DFT results

MgAgCl3 (R-3), neutral Cl vacancy, 40-atom cell
functional: GW (G0W0@r²SCAN)
remark: doubtful
computed widest gap near the Fermi level: 1.977 eV

MgZn2O3 (#139), substitutional Al impurity at the Zn site (Al_Zn), 10% Al
functional: r2SCAN
computed widest gap near the Fermi level: 2.122 eV
computed gap between filled and empty levels: 0.000 eV
experiment: MgZn2O3 (alloy, P63mc): band gap = 3.99 eV (film, optical transmission)

Ni2SiO4 (#227), substitutional Mg impurity at the Ni site (Mg_Ni), 1 in 8
functional: HSE06
computed widest gap near the Fermi level: 4.607 eV
computed gap between filled and empty levels: 4.607 eV
net spin moment of the cell: 14 μB
largest spin moment on one atom: 1.742 μB

rhombohedral BiFeO3
functional: BEEF-vdW
computed widest gap near the Fermi level: 1.039 eV
computed gap between filled and empty levels: 1.039 eV